Task: estimate the PET-OMat-S (machine-learned potential) result for iron cobalt boride (FeCoB) (#8).
Answer: modulus of rigidity (Hill average) 123.8 GPa, E_Hill 317.1 GPa, isotropic Poisson ratio (VRH) 0.281, longitudinal acoustic velocity (polycrystalline average) 7.191 km/s, polycrystalline transverse sound velocity 3.969 km/s and Debye temperature derived from elastic moduli 636.6 K

Q: What does DFT (PBEsol) give for Hf2N2S (#194)?
A: The min. optical phonon freq. at Γ (imag. as negative) is 52.93 1/cm, the one-third of the trace of the high-frequency dielectric tensor is 8.963 and the isotropically averaged refractive index n(λ → ∞) is 2.994.

Experiment gives unstrained PbO2 (P42/mnm) a highest zone-centre phonon of 653 cm⁻¹ (Raman).
Task: estimate the PET-OMat-S (machine-learned potential) result for β-PbO2 (uniaxially strained by +1.6% along [110]) (remark: without LO-TO splitting).
Answer: highest phonon wavenumber at q = 0 (without LO–TO splitting) 561 1/cm

Task: estimate the hybrid DFT (HSE06) result for lead bismuth tantalum oxide (Pb2BiTaO6) (#38) (+3.38% shear deformation between [001] and [100]).
Answer: computed band gap 2.6 eV